DFT results

As measured, undoped BaSnO3 (perovskite, Pm-3m) has a band gap of 3.1 eV. When substitutional indium on the tin site (In_Sn) in cubic perovskite BaSnO3 (substitution level 1/8) is calculated with WC, the computed widest gap near the Fermi level is 0.403 eV and the computed gap between filled and empty levels is 0.000 eV. When GaS (P63/mmc) is measured, the ionisation energy is 6.5 eV. We ran PBE+D3(BJ) on a sheet of hexagonal GaS (1 monolayer) and found that its ionization energy is 6.32 eV. We ran PBEsol on the (110) face of tetragonal Al2MnCu (P4/mmm, No. 123) (5.9 Å slab) and found that its computed band gap is 0.00 eV. When substitutional selenium on the chlorine site (Se_Cl) in alpha-CsCl (Pm-3m, No. 221) (substitution level 1/16) is calculated with LDA, the net spin moment of the cell is 1 μB and the largest spin moment on one atom is 0.840 μB. When substitutional zirconium on the gadolinium site (Zr_Gd) in cubic GdO (F-43m, No. 216) (substitution level 1/16) is calculated with r2SCAN (remark: doubtful: it includes the strain energy of another functional's geometry), the substitution energy is 1.04 eV. When the (001) face of tetragonal GaBi (P4/nmm, No. 129) (9.4 Å slab) is calculated with PBEsol, the work function is 4.43 eV. When substitutional carbon on the phosphorus site (C_P) (next to 2 Al and 2 Ga) in monoclinic Ga3Al3N4P2 (Cm, No. 8) (16.7% C doping) is calculated with PBE, the computed gap between filled and empty levels is 0.000 eV. We ran LDA on the (010) surface of AlNbO4 (Pnc2) (9.2 Å film) and found that its electron affinity is 4.74 eV. When CdZnNbVO7 (P1) is calculated with PBE, the computed band gap is 2.87 eV. When a sheet of AsN (Cmc21) (1 layer) is calculated with RPBE, the electron affinity is 3.08 eV. We ran r2SCAN+D3(BJ) on a sheet of In2SeS (R3m) (3 layers) (remark: doubtful) and found that its ionization energy is 6.06 eV. When monoclinic BiSb3S4Br4 (Pm, No. 6) is calculated with PET-OMat-S+D3(BJ) (machine-learned potential), the shear modulus (Hill average) is 12.20 GPa, the Young's modulus (Hill average) is 31.28 GPa, the highest zone-centre vibration of the computed cell is 314.9 cm⁻¹, the energy of mixing from SbSBr and BiSBr in the Pnma structure is 0.73 meV/atom and the Poisson's ratio (Hill average) is 0.282. When the (100) face of monoclinic Au3CuSn4 (C2/m, No. 12) (10.8 Å slab) is calculated with PW91 (remark: doubtful: it includes the strain energy of another functional's geometry), the surface energy is 0.94 J/m2. We ran HSE06@PBE on the (11-20) face of CuPt-ordered In0.5Al0.5P (8.0 Å slab) and found that its ionization energy is 5.95 eV. We ran r2SCAN+D3(BJ) on a sheet of Hf3S5Se (R3) (1 layer) and found that its hole mass (harmonic mean over directions) is 0.261 m_e. We ran PBE on the (001) face of scheelite LaNbO4 (11.7 Å slab) and found that its surface energy is 0.62 J/m2. When a (11-20) film of ordered Hf0.5Zr0.5 (thickness ~8 Å, Ga replacing the outermost Hf atoms) is calculated with PBEsol, the mean distance to the nearest neighbour is 2.933 Å, the height between the outermost atoms is 5.993 Å and the distance from a replaced site to the nearest atom of the rest of the film is 2.847 Å. We ran PW91 on a (001) film of AuGa (thickness ~13 Å, Sn replacing the outermost Ga atoms) (remark: doubtful) and found that its work function is 4.33 eV. In the lab, bulk GaP0.5As0.5 (alloy, F-43m) shows a band gap of 2.0 eV (300 K). When the (11-20) face of CuPt-ordered GaP0.5As0.5 (R3m, No. 160) (6.0 Å slab) is calculated with HSE06@PBE, the computed band gap is 1.00 eV. We ran PBE on trigonal CoCu (P-3m1, No. 164) and found that its lowest optical phonon at the zone centre (negative if imaginary) is 86.37 cm⁻¹. When tetragonal In2AlP3 (I-4m2, No. 119) is calculated with PBEsol, the lattice constant a is 4.056 Å and the lattice constant c is 17.22 Å. When the (11-20) surface of WAlN2 (P3m1) (9.0 Å film) is calculated with vdW-DF-C09, the work function is 3.71 eV. When the (11-20) face of trigonal AlBN2 (P3m1, No. 156) (4.3 Å slab) is calculated with PW91 (remark: doubtful: it includes the strain energy of another functional's geometry), the surface energy is 1.65 J/m2. We ran SevenNet-l3i5 (machine-learned potential) on monoclinic ordered Sc0.6In0.4N (C2/m, No. 12) and found that its lowest optical phonon at the zone centre (negative if imaginary) is 111.2 cm⁻¹. We ran MACE-MPA-0 (machine-learned potential) on orthorhombic Ti2HfCN2 (Immm, No. 71) and found that its volume is 10.5 Å³/atom. We ran PBE0@PBE on the (010) face of monoclinic GeSi2N4 (P21/m, No. 11) (4.5 Å slab) and found that its electron affinity is 4.64 eV. When TaNbCN (I-4m2) is calculated with r2SCAN, the energy of formation is -0.90 eV/atom. When the (100) face of MnP-type IrSi (Pnma, No. 62) (13.9 Å slab) is calculated with PBE, the surface energy is 2.49 J/m2. When hcp Cu is calculated with SCAN, the density of states within about 0.2 eV of the Fermi level is 0.310 states/eV per atom. When substitutional nitrogen on the carbon site (N_C) (site 2 of 3) in tetragonal Ta2Si3C5 (I-4m2, No. 119) (10% N doping) is calculated with PBEsol, the density of states within about 0.4 eV of the Fermi level is 0.446 states/eV per atom. When substitutional antimony on the tin site (Sb_Sn) in a sheet of ZrSnSe4 (substitution level 1/6) is calculated with PBEsol, the substitution energy is 0.22 eV. We ran CHGNet 0.3.0 (machine-learned potential) on the (010) face of monoclinic ordered In0.75Ga0.25P (Cm, No. 8) (8.1 Å slab) and found that its surface energy is 0.19 J/m2.